DFT results

HSE predicts that Li2HgBeF6 (C2) has a calculated VBM–CBM gap of 5.39 eV. HSE gives monoclinic SnSeS (P2$_1$/m) a calculated VBM–CBM gap of 1.55 eV. Experimentally, SnSeS (alloy, P-3m1) has a band gap of 1.59 eV (nanostructure, diffuse reflectance). r²SCAN+rVV10 gives Na2HfSe3 (C2/m) a calculated VBM–CBM gap of 1.92 eV. HSE predicts that monoclinic KYSiS$_4$ (P2$_1$) has a calculated VBM–CBM gap of 3.87 eV.